[DFT (PBE)] ordered K0.6Na0.4Br (No. 139): bulk modulus B = 15 GPa
[MACE-MPA-0 (machine-learned potential)] SrPbSe2 (No. 166), lattice parameters set to CaPbSe2 values: bulk modulus B = 61 GPa
[PET-OMat-S (machine-learned potential)] In2AsSb (P3m1), on the lattice of In2PSb: bulk modulus B = 52 GPa
[PET-OMat-S (machine-learned potential)] Mg (No. 12): bulk modulus B = 30 GPa [lab value: Mg (hcp, P63/mmc): bulk modulus = 35 GPa (298 K)]
[PBEsol+SOC] W: bulk modulus B = 321 GPa [lab value: bulk modulus = 312 GPa]
[PET-OMat-S (machine-learned potential)] Hf3CoNi2P3 (No. 38): bulk modulus B = 179 GPa
[GFN1-xTB (tight binding)] In6PAs5 (No. 8): bulk modulus B = 55 GPa
[DFT (PBEsol)] Sr2InPO6 (No. 225): bulk modulus B = 176 GPa
[PET-OMAD-S (machine-learned potential)] Li3Au (No. 225): bulk modulus B = 37 GPa
[PET-MAD-S 1.6 (machine-learned potential)] WTiSiGe (No. 25): bulk modulus B = 148 GPa
[DFT (LDA)] wurtzite CdSe (P63mc): bulk modulus B = 61 GPa [lab value: bulk modulus = 53 GPa (wurtzite)]
[PET-OMAD-S (machine-learned potential)] 2H-Ge: bulk modulus B = 60 GPa [lab value: Ge (phase not stated): bulk modulus = 76.8 GPa (single crystal, 73 K, from single-crystal stiffnesses)]
[PET-OMat-S (machine-learned potential)] CoCdCr4O8 (No. 216) (remark: not the ground state): bulk modulus B = 160 GPa
[MACE-MPA-0 (machine-learned potential)] CdZn6Se2Te5 (No. 160): bulk modulus B = 45 GPa
[MACE-MPA-0 (machine-learned potential)] TiHf2TaO8 (No. 3): bulk modulus B = 161 GPa
[MACE-MPA-0 (machine-learned potential)] NiCu4 (No. 166): bulk modulus B = 142 GPa